rhombohedral Cd1 Mg2 O6 W1 (R3); DFT (r2SCAN); theoretical band-gap energy: 3.21 eV
rock-salt lead selenide, ISPIN = 1; rev-vdW-DF2; theoretical band-gap energy: 0.34 eV; vs lab value: PbSe (halite, Fm-3m): band gap = 0.27 eV
CaTa4O11 (P6322); hybrid DFT (HSE06); theoretical band-gap energy: 5.15 eV; vs lab value: band gap = 4.4 eV (powder)
Ag3MgF6 (P21/c); hybrid DFT (HSE06); theoretical band-gap energy: 1.60 eV
orthorhombic P6 Sn2 Sr5 (Pbam); r²SCAN+rVV10; theoretical band-gap energy: 0.65 eV
8H-silicon carbide; hybrid DFT (HSE06); theoretical band-gap energy: 2.65 eV; vs lab value: band gap = 2.8 eV (8-layer polytype, optical)
monazite-type yttrium phosphate; hybrid DFT (HSE06); theoretical band-gap energy: 7.66 eV; vs lab value: YPO4 (I41/amd): band gap = 8.1 eV
tetragonal In2 P4 Sn1 Zn1 (I4̄2m); hybrid DFT (HSE06); theoretical band-gap energy: 1.46 eV